Hf₂IrO₈W [No. 65] was studied in HSE, where its calculated maximum gap around the Fermi energy equals 1.321 eV, its calculated gap between the highest occupied and lowest unoccupied levels equals 1.321 eV and its maximum local spin moment equals 0.557 μ_B.

BaCaFeN₂(0 1 0) [No. 12] (4.9 Å thin film) was studied in r²SCAN (remark: not the ground state), where its average nearest-neighbor distance ⟨d_NN⟩ equals 2.072 Å, its film thickness t from the outermost nuclear positions equals 2.881 Å and its min. internuclear distance equals 1.806 Å.

Within r²SCAN, hcp Er (remark: doubtful) is found to have a mean atomic volume of 33 A^3/atom. Experimentally, Er (P63/mmc) has a volume of 30.64 Å³/atom (diffraction).

Within BEEF-vdW, a (100) thin film of Ni₄Pd₄Rh (slab thickness of about 8 Å, indexed in the ordered cell, Ni atoms nearest the surface replaced with Co) (remark: doubtful: the average over energy may be far from the value at the Fermi level itself, and can even change the other way) is found to have an average DOS within approximately ±0.2 eV of the Fermi level of 1.195 states/eV per atom.

Ag6ZnO8 [Fm-3m] was studied in DFT-LDA (remark: doubtful: it includes the strain energy of another functional's geometry), where its formation energy equals -0.5 eV atom⁻¹.

Within HSE12s, Fe₉Ge(0 1 0) [No. 12] (7.9 Å thin film) (remark: doubtful: it includes the strain energy of another functional's geometry) is found to have a surface energy of 1.5 J m-2.

A (001) thin film of Ag₂In (thickness ≈ 12 Å, indexed as {0001} in the underlying hexagonal cell, Au substituted for the outermost In) was studied in r²SCAN, where its calculated electronic band gap equals 0.0 eV.

Within rev-vdW-DF2, As replacing Se (As_Se) (site 1 of 2) in MgSe₄Te₂Zn₅ [No. 157] (1/12 substitution) (remark: doubtful: it includes the strain energy of another functional's geometry) is found to have a substitutional energy of 2.0 eV.

A neutral Sn vacancy (site 2 of 3) in SnGe [P-6m2] (36-atom cell, Ge-rich) was studied in GGA-PBEsol (remark: doubtful: a label or description may not fit the structure that was computed), where its formation energy equals 1.9 eV.

The neutral Co vacancy (V_Co) in CoPdTi₄ [No. 123] (supercell of 24 atoms) was studied in MVS, where its average DOS within approximately ±0.4 eV of the Fermi level equals 0.800 states/eV per atom, its spin polarisation in the vicinity of the Fermi level equals 1.14 %, its total spin moment per cell equals 0.393 μ_B and its maximum local spin moment equals 1.238 μ_B.

Ru substituting for Fe in Sr3CaFe4O12 [P4/mmm] (1 in 8) was studied in GGA-PBEsol (remark: doubtful), where its average DOS within approximately ±0.4 eV of the Fermi level equals 0.343 states/eV per atom, its spin polarisation in the vicinity of the Fermi level equals -7.71 %, its total spin moment per cell equals 21.87 μ_B and its maximum local spin moment equals 2.824 μ_B.

Within GGA-PBEsol, Ba₃Sr(0 0 1) [No. 63] (3.4 Å thin film) is found to have an average DOS within approximately ±0.2 eV of the Fermi level of 3.319 states/eV per atom.

Within r²SCAN, CuSi₃Y(1 1 0) [No. 10] (8.4 Å thin film) is found to have a surface energy of 1.0 J m-2.

The (110) surface of CaBiO2I [Cmcm] (20.9 Å film) was studied in HSE12, where its calculated electronic band gap equals 4.3 eV.

Within HSE, Al₂C₂HfV₃ [No. 156] is found to have an average DOS within approximately ±0.4 eV of the Fermi level of 0.371 states/eV per atom.

Within PET-OMat-S (machine-learned potential), AgInSe₂ [No. 166] is found to have a formation energy of -0.3 eV atom⁻¹. As measured, AgInSe2 (I-42d) has a formation enthalpy of -0.6265 eV/atom.